formula & space group & case & theory & result & measured \\
\hline
pyrite-type MgF$_{2}$ & - & - & Boltzmann equation in r2SCAN & relative coherence contribution to the lattice thermal conductivity at 300 K (r2SCAN) 9.00 %; lattice thermal conductivity anisotropy ratio κ$_{max}$/κ$_{min}$ at 300 K (BTE, r2SCAN) 1.00; minimum over directions of the lattice thermal conductivity κ$_{l}$ at 300 K from r2SCAN Boltzmann transport 9.76 W/m-K; mode-averaged phonon linewidth normalized by frequency at 300 K with the r2SCAN meta-GGA 1.7 %; average κ$_{L}$ at 300 K (BTE, r2SCAN) 9.76 W/m-K & MgF2 (P42/mnm): thermal conductivity 14.6 W/(m K) (polycrystal, Irtran 1) \\
tantalum nitride Ta$_{5}$N$_{6}$ & P6$_{3}$/mcm & (11$\bar{2}$2) surface plane & DFT-r2SCAN & surface energy 2.21 J m⁻² & - \\
barium gold arsenide Ba$_{2}$AuAs & R$\bar{3}$m & - & r2SCAN+rVV10 & heat of formation -1.06 eV atom⁻¹ & - \\
lithium beryllium germanide Li$_{2}$BeGe & F$\bar{4}$3m & temperature: 300 & Boltzmann equation in PET-MAD, on a structure that the potential relaxed and DFT didn't & κ$_{C}$/(κ$_{P}$ + κ$_{C}$) at 300 K (phonon BTE, ML potential) 3.38 %; τ$_{4ph}$⁻¹/τ$_{tot}$⁻¹ for heat-carrying phonons at T = 300 K (machine-learned potential, Boltzmann equation) 4.7 %; phonon mean free path at which the normalized cumulative κ$_{L}$ reaches 0.5 (BTE with an MLFF, T = 300 K) 33.2 nm; κ$_{L}$ along a at 300 K (MLIP, BTE) 9.04 W/m-K; lattice thermal conductivity along the b axis at 300 K from the Boltzmann transport equation with a machine-learning potential 9.04 W/m-K; lattice contribution to the c-axis thermal conductivity at 300 K from Boltzmann transport theory with a machine learning potential (MLP) 9.04 W/m-K & - \\
erbium manganese hydride ErMn$_{2}$H$_{6}$ & F$\bar{4}$3m & - & DFT-r2SCAN & bulk modulus B$_{0}$ 101 GPa & - \\
sodium arsenide Na$_{2}$As & P$\bar{6}$2m & - & DFT-r2SCAN & crystallographic density D$_{x}$ 3.01 g cm⁻³; E$_{compound}$ − E$_{competing}$ phases 86 meV per atom; atomization energy per atom 2.14 eV atom⁻¹; Fermi-level density of states 0.32 per eV per atom & - \\
lithium gold gallium telluride LiAuGa$_{2}$Te$_{4}$ & I$\bar{4}$2m & temperature: 600, bands: hse06, doping: 19 & Boltzmann transport at a constant relaxation time (r2SCAN's bands fitted to HSE06's, with spin-orbit coupling) & thermoelectric power from the band structure alone for 10¹⁹ holes/cm³ at 600 K 324 μV/K; conductivity effective mass m*$_{c}$ for 10¹⁹ cm⁻³ p-type doping at 600 K 0.52 mₑ; complexity factor at 600 K under 10¹⁹ cm⁻³ hole doping 1.3; (S²σ)_max for hole doping (CRTA, τ = 10 fs, T = 600 K) 22.5 μW/(cm K²); p-type PF_max (best axis, 600 K, τ = 10 fs) 25.7 μW/(cm K²); p-type PF_best/PF_worst at 600 K and the optimal doping for the best axis 1.5 & - \\
strontium scandium telluride SrSc$_{3}$Te$_{6}$ & C2/m & spin-orbit: if heavy & the Boltzmann equation for a metal (r2SCAN, scaled by Ziman's formula, with PBEsol's spin-orbit correction) & r2SCAN Ziman electron-phonon resistivity at 77 K, SOC-corrected where applicable 9.85 uOhm cm & - \\
BiAl₂S₄ & P4/nnc, no. 126 & - & DFT-r2SCAN & heat of formation -1.03 eV atom⁻¹ & - \\
filled skutterudite Fe$_{4}$LaP$_{12}$ & - & - & DFT-r2SCAN & calculated E$_{g}$ 0.00 eV & band gap 0 eV (a metal, no gap) \\
CaTi3N4 & P63/mmc & - & DFT-r2SCAN & transparency bandwidth above the lowest plasmon energy 0.00 eV; hyperbolic window width ΔE 0.13 eV; CIELAB chroma 10; CIE 1976 lightness (L*) 49; a* (CIE 1976 L*a*b*) 5; b* value -9 & - \\
intermetallic Co$_{4}$Ni$_{3}$Cu & P$\bar{6}$m2 & - & DFT-r2SCAN & average volume per atom 10.8 Å3/atom & - \\
Cs2Bi3Sb & R-3m & - & DFT-r2SCAN & total magnetic moment per atom 0.00 μB per atom & - \\
Cs4Cu2Cd5S8 & C2 & temperature: 300 & DFT-HSE06 & maximum directional lattice thermal conductivity κ$_{lat}$ at T = 300 K (BTE with HSE06 force constants) 0.49 W/m-K; HSE06-BTE average κ$_{lat}$ at 300 K with no isotope scattering 0.41 W/m-K; Γ$_{4ph}$/Γ$_{total}$ of heat-carrying modes (300 K, BTE, HSE06) 24.5 %; phonon mean free path at which the normalized cumulative κ$_{L}$ reaches 0.5 (BTE with HSE06, T = 300 K) 3.3 nm; BTE-calculated a-axis lattice thermal conductivity κ$_{L}$ at T = 300 K at the HSE06 level 0.47 W/m-K; lattice thermal conductivity κ$_{b}$ at 300 K from HSE06 BTE calculations 0.49 W/m-K & - \\
ZrH3 & R3m & - & DFT-r2SCAN & heat of formation -0.34 eV atom⁻¹ & - \\
CdSnAs2 & I-42d & temperature: 300, grain: 50, mass of: Sn, mass: 72.6 & Boltzmann equation in PET-MAD, on a structure that the potential relaxed and DFT didn't, with Sn's mass set to 72.6 & orientationally averaged lattice thermal conductivity κ$_{lat}$ with boundary scattering in 50 nm grains and one element's mass modified (ML potential, BTE, T = 300 K) 2.35 W/m-K & - \\